DFT results

cubic Lu4NO3 (Pm-3m) | TPSS (remark: doubtful: the cell may not be fully relaxed) | volume per atom 12.0 Å³/atom
GeSi2 (Imma), -1% biaxial strain in the (001) plane | PET-OMAD-S (machine-learned potential) | volume per atom 20.6 Å³/atom
orthorhombic YBiOS2 (Ima2) | mBEEF | volume per atom 20.8 Å³/atom
SrBiAgSe3 (Cmcm) | DFT-r2SCAN | volume per atom 26.6 Å³/atom
monoclinic Fr2Ga2Bi2O (C2/m) | DFT-r2SCAN | volume per atom 33.7 Å³/atom
La2O2BrI (P4mm) | SevenNet-l3i5+D3(BJ) (machine-learned potential) | volume per atom 23.7 Å³/atom
hexagonal vanadium (P6/mmm) | HSEsol | volume per atom 13.0 Å³/atom [experiment: V (Im-3m): volume 13.88 Å³/atom (diffraction)]
monoclinic Cu4Ge2SeSTe4 (Cm) | DFT-PBEsol | volume per atom 23.8 Å³/atom
rhombohedral GaAl3P2As2 (R3m) | SevenNet-0 (machine-learned potential) | volume per atom 22.1 Å³/atom
L12 Ni3Ge, +0.8% uniaxial strain along [111] | DFT-r2SCAN | volume per atom 11.1 Å³/atom
rhombohedral CsLi2BiBr6 (R-3), -1% biaxial strain in the (10-10) plane | DFT-PBEsol | volume per atom 35.3 Å³/atom
CdCuOS (P4/nmm) | MACE-MPA-0 (machine-learned potential) | volume per atom 17.0 Å³/atom
M-type lutetium tantalate (C2/c), -1.5% uniaxial strain along [001] | optPBE-vdW | volume per atom 12.2 Å³/atom [experiment: unstrained LuTaO4 (P2/c): volume 11.92 Å³/atom (diffraction)]
trigonal CaMg2Sb2 (P-3m1) | DFT-PBEsol | volume per atom 27.9 Å³/atom [experiment: volume 28.51 Å³/atom (diffraction)]
MgZnGeO4 (Imma) | rigid-ion Morse (force field) | volume per atom 10.4 Å³/atom
tetragonal SrCoSi (P4/nmm) | DFT-r2SCAN | volume per atom 22.9 Å³/atom